alpha-quartz SiO₂ [P3₁21], biaxial ε∥ = -2%, (0001) plane
functional: DFT-PBE
remark: without LO-TO splitting
highest zone-center phonon: 1132 cm⁻¹
lab value: unstrained SiO2 (P3221): highest zone-centre phonon = 1157 cm⁻¹ (1.5 K, infrared reflectivity fit)

smithsonite (ZnCO3) [R-3c]
functional: DFT (LDA)
remark: without LO-TO splitting
highest zone-center phonon: 1433 cm⁻¹
lab value: highest zone-centre phonon = 1408 cm⁻¹ (powder, Raman)

tetragonal GaBP₂ [P4̄m2]
functional: revPBE
remark: without LO-TO splitting
highest zone-center phonon: 662 cm⁻¹

monoclinic titanium tantalum niobium carbide TiTa₄NbC₆ [Cm]
functional: PET-OMAD-S (machine-learned potential)
remark: without LO-TO splitting
highest zone-center phonon: 708 cm⁻¹

In2NP [P3m1]
functional: SevenNet-0 (machine-learned potential)
remark: without LO-TO splitting
highest zone-center phonon: 408 cm⁻¹

trigonal indium gallium arsenide InGaAs₂ [P3m1], biaxial ε∥ = -0.75%, (112̄0) plane
functional: DFT-PBEsol
remark: without LO-TO splitting
highest zone-center phonon: 253 cm⁻¹

manganese bromide MnBr₂, 2D form, +1.5% equibiaxial in-plane strain
functional: DFT-PBEsol
remark: without LO-TO splitting
highest zone-center phonon: 231 cm⁻¹

orthorhombic TiSiO₄ [Cmmm]
functional: PET-OMat-S (machine-learned potential)
remark: without LO-TO splitting
highest zone-center phonon: 829 cm⁻¹

orthorhombic CaBr₂, biaxial ε∥ = +2.4%, (100) plane
functional: DFT (r2SCAN)
remark: without LO-TO splitting
highest zone-center phonon: 202 cm⁻¹

cubic Li-Ag compound LiAg [Pm3̄m], at the lattice parameters of MgAg
functional: PET-MAD-S 1.6 (machine-learned potential)
remark: without LO-TO splitting
highest zone-center phonon: 257 cm⁻¹

tetragonal Li-Be-Bi compound LiBeBi [P4/nmm]
functional: DFT-PBE
remark: without LO-TO splitting
highest zone-center phonon: 450 cm⁻¹

monoclinic SiGe [Cm], biaxial ε∥ = +1.6%, (010) plane
functional: Tersoff (force field)
remark: without LO-TO splitting
highest zone-center phonon: 499 cm⁻¹
lab value: Si0.5Ge0.5 (diamond-type random alloy, Fd-3m): highest zone-centre phonon = 490 cm⁻¹ (film, 300 K, Raman scattering)

rhombohedral gallium scandium nitride GaScN₂ [R3m], at the lattice parameters of GaAlN₂
functional: PET-OMat-S (machine-learned potential)
remark: without LO-TO splitting
highest zone-center phonon: 765 cm⁻¹

B2 CuZn
functional: PET-OMAD-S (machine-learned potential)
remark: without LO-TO splitting
highest zone-center phonon: 205 cm⁻¹

monoclinic cadmium zinc tungsten oxide CdZnW₂O₈ [P2]
functional: PET-OMat-S (machine-learned potential)
remark: without LO-TO splitting
highest zone-center phonon: 837 cm⁻¹

orthorhombic lead strontium titanium oxide PbSrTi₂O₆ [Amm2], at the lattice parameters of BaSrTi₂O₆
functional: DFT (r2SCAN)
remark: without LO-TO splitting
highest zone-center phonon: 701 cm⁻¹